Computed values

DFT (r2SCAN) run on CaGaSn [#194] finished: heat of formation = -0.59 eV/atom
DFT (r2SCAN) run on FeNi7 [#225] finished: shear modulus of elasticity = 105 GPa, Young modulus = 271 GPa
AMSET (on r2SCAN's bands) run on Na2PtSe2 [#36] finished: μ_e in the photovoltaic cell = 23.5 cm²/Vs, hole mobility μ_p in the solar cell = 6.0 cm²/Vs
r2SCAN+rVV10 run on Sr2IrO5 [#33] finished: net spin moment = 0.00 μB/atom
DFT (r2SCAN) run on Ti2ZnN [#194] finished: heat of formation = -1.13 eV/atom
DFT (r2SCAN) run on spinel LiTi2O4 [Fd-3m], (111) surface finished: vacuum work function = 2.95 eV
DFT (r2SCAN) run on lithium calcium phosphate [#169] finished: cell volume per atom = 11.5 A^3/atom; vs expt.: LiCaPO4 (P31c): volume 11.63 Å³/atom (diffraction)
DFT (r2SCAN) run on FeAl2Si2 [C2/m] finished: heat of formation = -0.06 eV/atom
r2SCAN+U run on delafossite cuprous ferrite finished: bulk elastic modulus = 159 GPa; vs expt.: bulk modulus 156 GPa (delafossite, powder, 3rd-order Birch-Murnaghan fit, high-pressure XRD)
hybrid DFT (HSE06) run on PrVO3 [#62] (remark: 4f levels left out) finished: calculated band gap E_g = 2.78 eV
DFT (r2SCAN) run on MoZnAl2(112) slab [#119] finished: vacuum work function = 4.41 eV
r2SCAN+rVV10 run on tetragonal silicon disulfide finished: calculated band gap E_g = 3.33 eV
r2SCAN+rVV10 run on rock-salt lead(II) selenide(210) slab [#225] finished: surface energy σ = 0.45 J m-2
hybrid DFT (HSE06) run on tin sesquioxide [#14] finished: calculated band gap E_g = 2.63 eV
DFT (r2SCAN) run on Ta5GaB2(001) slab [#140] finished: vacuum work function = 4.75 eV
hybrid DFT (HSE06) run on colquiriite-type LiCaFeF6 finished: heat of formation = -3.26 eV/atom
DFT (r2SCAN) run on cobalt metagermanate [#15] finished: shear modulus of elasticity = 57 GPa, Young modulus = 150 GPa
r2SCAN+U run on Gd2TiO5 [Pnma] finished: heat of formation = -3.71 eV/atom
r2SCAN+U run on barium manganese fluoride(081) slab [#36] finished: surface energy σ = 0.52 J m-2
derived from the RPA on formation and cohesion (on r2SCAN's orbitals) run on ilmenite LN finished: RPA formation energy per O atom = -4.46 eV
DFT (r2SCAN) run on LiH [Fm-3m] finished: shear modulus of elasticity = 44 GPa, Young modulus = 95 GPa; vs expt.: shear modulus 35.9 GPa (polycrystal, 298 K, 6Li isotope, ultrasound), Young's modulus 78.1 GPa (polycrystal, 298 K, 6Li isotope, ultrasound)
AFQMC on cohesion (with the RPA's size correction) run on Al5As2PSe3 [#25] finished: AFQMC cohesive energy = 4.04 eV/atom, relative correlation contribution to the cohesive energy = 38 %
DFT (r2SCAN) run on SrIr2GaSi(103) slab [#129] finished: surface energy σ = 1.35 J m-2
hybrid DFT (HSE06) run on pyrostilpnite (silver thioantimonite) finished: E (HSE06) = 24 GPa, shear modulus of elasticity = 10 GPa, modulus of volume elasticity = 19 GPa, smallest directional shear modulus = 6.6 GPa, minimum linear compressibility normalized by volumetric compressibility (β_min/β_V) = 27.7 %